Computed values

Sn3Ga4Zr10 (P31m, No. 157), nitrogen at an interstitial site | r2SCAN | single-atom nitrogen binding energy in the host: 3.43 eV | effective volume of one added nitrogen atom: -0.8 Å³ | Δμ_tot of the cell upon incorporation of a single N atom: 0.00 Bohr magnetons
ZnGa2GeAs4 (I-42m) | r2SCAN+rVV10 | magnetic moment: 0.00 Bohr magnetons per atom
TiNaSi2O6 (C2/c, No. 15), neutral oxygen-site vacancy, in the oxygen-rich limit | r2SCAN | E_form: 5.88 eV
BiScO3 (I4/m) | r2SCAN | calculated direct band gap: 2.10 eV
IrNi2Co3 (Amm2, No. 38) | r2SCAN | ΔEf: -0.01 eV atom⁻¹
V3GaFe2O12 (P-1, No. 2) | r2SCAN+U | ΔEf: -2.14 eV atom⁻¹
Al2GaZr(111) (P4/mmm, No. 123) | r2SCAN | surface formation energy: 0.90 J/m^2
LaB2C(0001) (R-3m, No. 166) | r2SCAN | surface formation energy: 1.47 J/m^2
Zn8Pt3Ta19(110) (Cm, No. 8) | r2SCAN | surface formation energy: 2.25 J/m^2
NpAgO4 (R-3m, No. 166) | HSE06 | calculated direct band gap: 2.07 eV
potassium molybdate(VI) (Fd-3m, No. 227) | r2SCAN | average volume per atom: 17.4 Å3/atom; vs experiment: K2MoO4 (C2/m): volume = 18.21 Å³/atom (diffraction)
Sm6Ge2OsS14 (P3, No. 143) | r2SCAN (remark: 4f moments left out) | magnetic moment: 0.00 Bohr magnetons per atom
K3Gd3O5NH (Cmc21) | r2SCAN | calculated density: 5.55 g/cm³ | decomposition energy (negative if stable): 28 meV atom⁻¹ | cohesive energy per atom: 5.18 eV atom⁻¹
indium sesquioxide (R-3, No. 148) | HSE06 | average volume per atom: 13.1 Å3/atom; vs experiment: In2O3 (R-3c): volume = 12.61 Å³/atom (diffraction)
TaSe2 (Ama2) | r2SCAN+rVV10 | maximum on-site magnetic moment: 0.42 Bohr magnetons | saturation magnetization: 0.00 T | magnitude of the spin polarisation of the Fermi-level density of states: 0.00 % | ferromagnetic stabilization energy relative to the lowest competing magnetic order: -10 meV per magnetic atom
GaNb6C4 (Cmcm, No. 63) | r2SCAN | ΔEf: -0.64 eV atom⁻¹